Benchmark for orthorhombic Co2C

### Formation energy
| source | value | notes |
|---|---|---|
| PBE | 0.197 eV/atom | calculated |
| measured | 16.7 kJ/mol, or 0.0577 eV/atom | formation enthalpy, 298 K |
| measured | 4 kcal/mol, or 0.0578 eV/atom | formation enthalpy, orthorhombic, 298 K |

### Volume
| source | value | notes |
|---|---|---|
| PBE | 9.39 Å³/atom | calculated |
| measured | 9.38 Å³/atom | diffraction |

### Density
| source | value | notes |
|---|---|---|
| PBE | 7.66 g/cm³ | calculated |
| measured | 7.67 g/cm³ | X-ray density |